compound  symmetry  system  measured  functional  remark  result
BGaInN3  #8  -  -  PBEsol  -  mean Ga-site bond distance (CN = 4) 1.939 Å
Au5AgSn6  P-3m1  -  -  PBEsol  -  average DOS within approximately ±0.4 eV of the Fermi level 0.339 states/eV per atom
dyscrasite (Ag3Sb)  #25  -  -  PBE  -  average DOS within approximately ±0.2 eV of the Fermi level 0.282 states/eV per atom; mean Fermi velocity ⟨vF⟩ 9.518 10⁵ m/s
potassium cadmium trifluoride (KCdF3)  #221  in the unit cell of KZnF3  -  r2SCAN+D4  doubtful  orientationally averaged effective hole mass (harmonic average) 0.825 m_0
Br5CdClCs2Sn  #38  -  -  HSE06@PBE  -  computed energy band gap 1.16 eV
CoGe4Ni2Pd  #6  -1.2% equibiaxial strain in (001)  -  PBE  -  average DOS within approximately ±0.2 eV of the Fermi level 0.334 states/eV per atom
HfO4Sn  #14  -  -  PBE  -  formation energy -2.49 eV atom⁻¹
pyrite-type platinum dibismuthide  #205  -  -  PBEsol  doubtful: it includes the strain energy of another functional's geometry  formation energy -0.25 eV atom⁻¹
AlB3N4  #44  -  -  rVV10  -  a-axis lattice constant 2.652 Å; b-axis lattice constant 13.17 Å; c 4.723 Å; density 2.323 g/cc; average nearest-neighbor distance 1.506 Å
Ba2O6PbZr  #123  -  -  PBEsol  -  average electron effective mass 0.20 m_0
Cd2HgTe3  #119  -  -  vdW-DF-cx  -  computed Eg^dir 0.188 eV
Cl6Cs2GePb  #225  -  -  HSE06  -  computed energy band gap 1.90 eV
CaH12I2O6  #150  in the unit cell of CaH12O6Br2  -  PBEsol  -  average electron effective mass 0.36 m_0
ordered GaSe0.5S0.5  -  2D sheet, biaxially strained in plane by -2%  -  PET-OMat-S (machine-learned potential)  -  lowest Γ-point phonon frequency excluding acoustic modes (imaginary reported as negative) 62.26 cm⁻¹
hexagonal close-packed palladium  -  under 6 GPa  -  PBEsol  -  average DOS within approximately ±0.2 eV of the Fermi level 2.206 states/eV per atom; mean Fermi velocity ⟨vF⟩ 2.399 10⁵ m/s
AlGeHSr  #156  -  -  PBEsol  -  computed energy band gap 0.50 eV
dhcp gold  -  -  -  LDA  doubtful  mean Fermi velocity ⟨vF⟩ 15.89 10⁵ m/s
pyrite-type RuS2  Pa-3  -  volume = 14.72 Å³/atom (diffraction)  PBEsol  -  V/N 14.5 Å³/atom
aluminium (Al)  #230  -  Al (phase not stated): band gap = 0 eV (a metal, no gap)  PBE  -  computed energy band gap 0.00 eV
CoFeNi  #107  -  -  r2SCAN  -  V/N 11.1 Å³/atom
ordered Mg0.2Hg0.8Te  #119  +1.5% shear deformation between [110] and [001]  -  PBEsol  -  strain energy 0.444 meV per atom; shear stress 0.278 GPa
ordered Ge0.375Si0.625  #25  -  -  Tersoff (force field)  -  lowest Γ-point phonon frequency excluding acoustic modes (imaginary reported as negative) 123.9 cm⁻¹
rock-salt aluminium antimonide  #225  -  AlSb (F-43m): volume = 28.86 Å³/atom (diffraction)  PET-OMat-S (machine-learned potential)  -  V/N 23.7 Å³/atom
ordered Ba0.5Ca0.5Si2  #164  -  -  PET-OMat-S (machine-learned potential)  -  formation energy -0.34 eV atom⁻¹